monoclinic In5NP2Sb2 [#8]; HSE06 hybrid DFT; theoretical energy band gap 0.00 eV
tetragonal PtGaSi [#129], (1 0 1) slab, film thickness 10.1 Å; r²SCAN+rVV10; surface energy γ 1.23 J/m²
hexagonal MnCo5Ge3 [#193], Zn dopant on a Co site (11-fold site), 1 out of 20; r2SCAN meta-GGA (remark: not the ground state; doubtful: the cells may differ in a second way, such as a distortion that only some of them made, so their differences needn't come from the stated change); lattice constant c 5.070 Å; relative change in volume per atom 1.528 %
orthorhombic Y3Co [#62], (1 0 0) slab, film thickness 10.3 Å; GGA-PBEsol; WF 2.82 eV
AlB2-type MgB2 [P6/mmm], Sn substituting for Mg, 1 in 24; r²SCAN+rVV10; ΔE_sub 2.37 eV
rhombohedral Ti5Al2CN2 [#166], neutral Ti vacancy defect (next to 3 N), 40-atom supercell, referenced to the pure elements; PET-OMat-S (machine-learned potential); defect formation enthalpy ΔHf 3.22 eV
Cs2PtI6 [Fm-3m], neutral Pt interstitial, 36-atom cell; r2SCAN meta-GGA (remark: doubtful: the moment doesn't fit the electron count, so bands are partly filled on this k-mesh); theoretical largest eigenvalue gap in the neighborhood of the Fermi level 0.408 eV; theoretical ε(lowest unoccupied) − ε(highest occupied) 0.000 eV [experiment: undoped Cs2PtI6 (Fm-3m): optical gap 1.3 eV (powder, UV-vis-NIR with integrating sphere)]
trigonal MoCrC [#156], neutral Cr vacancy defect, 27 atoms per supercell; GGA-PBEsol; density of states within about 0.4 eV of the Fermi energy 0.662 states/eV per atom
monoclinic Au5In2 [#15], (1 0 0) slab, film thickness 13.1 Å; HISS (remark: doubtful); density of states within about 0.2 eV of the Fermi energy 0.271 states/eV per atom
orthorhombic ordered Hf0.5Zr0.5Zn2 [#71], (1 0 0) slab, film thickness 6.4 Å; GGA-PBEsol; density of states within about 0.2 eV of the Fermi energy 1.102 states/eV per atom
tetragonal Ba2ScPd4Sb3 [#115]; r²SCAN+SOC (remark: doubtful: it includes the strain energy of another functional's geometry); formation energy from the elements -0.91 eV atom⁻¹
rhombohedral ordered CdS0.2Se0.6Te0.2 [#160]; r2SCAN meta-GGA; formation energy from the elements -0.72 eV atom⁻¹
orthorhombic Li2BF5 [#70], Zn dopant on a B site, 1 out of 4; r2SCAN meta-GGA; cell spin magnetic moment 1 μB; maximum spin magnetic moment on a single atom 0.209 μB
monoclinic ordered Al0.5Ga0.5SnTe [#10]; r²SCAN+D3(BJ); density of states within about 0.4 eV of the Fermi energy 0.084 states/eV per atom; shear modulus (VRH average) 15.03 GPa; Young's modulus (Voigt–Reuss–Hill average) 37.98 GPa; Γ-point frequency of the computational cell's topmost phonon branch 336.0 cm-1; energy of mixing ΔE_mix (reference states: GaSnTe and AlSnTe, both in space group R-3m) -2.541 meV per atom; Voigt-Reuss-Hill Poisson ratio ν_VRH 0.264
spinel cadmium indate, Cu dopant on an In site, 1 out of 8; PBEsol+DMFT; maximum long-time d-shell magnetic moment in the paramagnetic phase 1.623 μB; largest instantaneous d-electron local moment 1.704 μB
Ti2NbGe6, thin (001)-oriented layer, film thickness ca. 14 Å, {0001} surface in the underlying hexagonal setting, Hf substitution at the outermost Ti positions; HISS; theoretical energy band gap 0.00 eV
monoclinic Zr5N5O2 [#12], neutral N vacancy defect (4-fold site), 36-atom supercell, referenced to the pure elements; HSE06 hybrid DFT (remark: doubtful: it includes the strain energy of another functional's geometry); defect formation enthalpy ΔHf 3.46 eV
monoclinic Nb8B3C [#12]; r2SCAN meta-GGA; ρ 7.418 g/cm³; mean distance to the closest neighbouring atom 2.212 Å; unit-cell edge length a 10.12 Å; lattice constant b 6.326 Å; lattice constant c 7.472 Å; conventional-cell β 132.5 deg
SrCaSn, thin (110)-oriented layer, about 11 Å thick, with magnesium in place of the outermost calcium; r2SCAN meta-GGA; electron affinity χ 2.91 eV
hexagonal Ca2Au3Bi [#191], Na dopant on a Ca site (next to 12 Au and 2 Ca), 1 out of 12; r²SCAN+D3(BJ) (remark: doubtful); density of states within about 0.4 eV of the Fermi energy 0.342 states/eV per atom
monoclinic Mo3Cu4Al4 [#8], neutral Al vacancy defect (site 1 of 4), 33-atom supercell, referenced to the pure elements; r2SCAN meta-GGA; defect formation enthalpy ΔHf 2.57 eV
β-Y2Si2O7 [C2/m], Rh substituting for Si, 1 in 6; B1WC; theoretical largest eigenvalue gap in the neighborhood of the Fermi level 2.305 eV; theoretical ε(lowest unoccupied) − ε(highest occupied) 2.305 eV; cell spin magnetic moment 1 μB; maximum spin magnetic moment on a single atom 0.577 μB
heazlewoodite-type trinickel diselenide, (10-10) slab, film thickness 8.6 Å; HSEsol; density of states within about 0.2 eV of the Fermi energy 0.284 states/eV per atom
ZrCoSi [Pnma]; r²SCAN+SOC; density of states within about 0.4 eV of the Fermi energy 0.654 states/eV per atom
monoclinic SbVS4 [#12], 2D sheet, 1-layer; rVV10 (remark: doubtful: the cell's symmetry or starting geometry may have kept it from a lower structure); formation energy from the elements -0.50 eV atom⁻¹
monoclinic ordered FrBr0.4I0.6 [#12], (1 1 0) slab, film thickness 10.1 Å; HSE06 hybrid DFT; ionization potential (IP) 5.79 eV
AgInGa4Te8 [C2]; M06-SX; theoretical largest eigenvalue gap in the neighborhood of the Fermi level 1.120 eV; theoretical ε(lowest unoccupied) − ε(highest occupied) 1.120 eV
trigonal RaAlSiH [#156]; PET-MAD-S 1.6 (machine-learned potential); atomic volume 23.3 Å3/atom
titanite-type CaAlSiO4F, Ni dopant on an Al site, 1 out of 6; PBEsol+U; theoretical largest eigenvalue gap in the neighborhood of the Fermi level 2.671 eV; theoretical ε(lowest unoccupied) − ε(highest occupied) 0.577 eV
trigonal MgLaNi2P2 [#164], (11-20) slab, film thickness 4.0 Å; N12 (remark: doubtful: it includes the strain energy of another functional's geometry); surface energy γ 1.22 J/m²
monoclinic ordered Ta1.25Nb0.75C [#8], W dopant on a Nb site (site 1 of 3), doped with 11.1% tungsten; GGA-PBEsol; density of states within about 0.4 eV of the Fermi energy 0.340 states/eV per atom
tetragonal ordered SnS0.2Se0.8 [#139], (1 1 0) slab, film thickness 11.8 Å; HSE06 hybrid DFT; theoretical energy band gap 1.06 eV